Formula; Space group; Case; Method; Remark; Result; measured
Ge5Si9; No. 160; [0001] axis strained uniaxially by +0.75%; Tersoff (force field); -; mean atomic volume 21.0 A^3/atom; -
Ni3Al4; No. 12; [100] axis strained uniaxially by -2.4%; DFT-PBEsol; -; "DOS within ~0.2 eV of EF 0.480 states/eV per atom; E_strain 0.862 meV atom⁻¹; uniaxial normal stress (compression negative) -1.019 GPa"; -
LiPbSn; No. 194; -; DFT (LDA); -; "elastic modulus C11 53.10 GPa; elastic modulus C12 71.05 GPa; elastic modulus C13 9.25 GPa; elastic modulus C33 90.43 GPa; elastic modulus C44 3.90 GPa"; -
GeHf2O6; No. 5; -; DFT-PBE; -; electron effective mass m* 0.63 m_0; -
Sc2GaAlS6; No. 8; -; DFT-r2SCAN; -; "theoretical density 3.101 g/cm^3; nearest-neighbor distance averaged over all atoms 2.382 Å; lattice parameter a 14.45 Å; b 3.684 Å; unit cell dimension c 7.951 Å; β angle of the conventional unit cell 106.4 °"; -
In2Ga2P3Sb; Amm2; -2.4% uniaxial strain along [100], other dimensions held; DFT-PBE; -; "nearest-neighbor distance averaged over all atoms 2.474 Å; minimum first-shell distance around P 2.398 Å; first-shell P bond distance (max.) 2.582 Å"; -
geversite (PtSb2); -; -; DFT-r2SCAN; -; DOS within ~0.4 eV of EF 0.129 states/eV per atom; -
LiBSiSe4; No. 82; -; SevenNet-l3i5 (machine-learned potential); -; "elastic modulus C44 23.94 GPa; Poisson's ratio νH in the Hill approximation 0.257; polycrystalline longitudinal sound velocity 3.749 km s⁻¹; S-wave velocity of the polycrystalline material 2.145 km s⁻¹; Debye temperature from elastic wave velocities 250.9 K"; -
Cd2PCl; R3m; +0.8% biaxial strain in the (0001) plane; DFT-PBEsol; -; strain along the (0001) plane normal -0.669 %; -
Ta5Mo3; No. 155; -; PET-OMat-S (machine-learned potential); -; "Hill shear modulus 77.46 GPa; Young's modulus (Voigt–Reuss–Hill average) 207.0 GPa; elastic modulus C11 311.0 GPa; elastic modulus C12 152.9 GPa; elastic modulus C13 172.7 GPa; elastic modulus C33 278.1 GPa"; -
rock-salt ZrN; No. 225; -; MACE-MPA-0 (machine-learned potential); -; mean atomic volume 12.2 A^3/atom; volume = 11.99 Å³/atom (diffraction)
cubic RbZnF3; -; -; BLYP; -; mean atomic volume 15.0 A^3/atom; RbZnF3 (P63/mmc): volume = 14.50 Å³/atom (diffraction)
Ti3AlC; Pm-3m; at 6 GPa; DFT-PBE; -; mean atomic volume 14.1 A^3/atom; -
InAgTe2; No. 113; -; DFT-r2SCAN; -; "theoretical density 6.826 g/cm^3; nearest-neighbor distance averaged over all atoms 2.882 Å; lattice parameter a 7.290 Å; unit cell dimension c 4.375 Å; ⟨d⟩ from the In site to its 6 NNs 3.030 Å"; InAgTe2 (chalcopyrite, I-42d): density = 6.12 g/cm³ (X-ray)
Hf2VC3; No. 11; -; LDA (VWN); -; DOS within ~0.4 eV of EF 0.342 states/eV per atom; -
Cr2MnFe; P4/mmm; -; LAK; -; "DOS within ~0.2 eV of EF 0.924 states/eV per atom; spin polarization near EF 37.57 %; maximum spin magnetic moment on a single atom 2.600 μB"; -
Pb4GeSeTe4; No. 160; (0001) biaxial strain, ε = -0.8%; GFN1-xTB (tight binding); -; "E_strain 0.848 meV atom⁻¹; average in-plane stress (σxx + σyy)/2 (tensile > 0) -0.591 GPa"; -
sinoite (Si2N2O); -; -; DFT-r2SCAN; -; theoretical electronic band gap 5.44 eV; -
Y2Mn2O7; No. 227; [001] axis strained uniaxially by -1.5%; DFT-PBEsol; doubtful; reciprocal of the direction-averaged inverse hole effective mass 1.935 m_0; -
NbAs; I41md; -; DFT (LDA); -; mean atomic volume 16.8 A^3/atom; volume = 17.39 Å³/atom (diffraction)
HfTi3Nb2N6; P3m1; at 2 GPa; RPBE; -; DOS within ~0.4 eV of EF 0.419 states/eV per atom; -
Sb2S3; No. 166; (0001) biaxial strain, ε = -0.75%; DFT (LDA); without LO-TO splitting; highest Γ-point phonon frequency 296 cm⁻¹; -
α-SnO; -; (001) biaxial strain, ε = +1.5%; DFT (LDA); without LO-TO splitting; highest Γ-point phonon frequency 445 cm⁻¹; -
MoW2Se6; -; sheet; LDA+SOC; -; IP 5.23 eV; -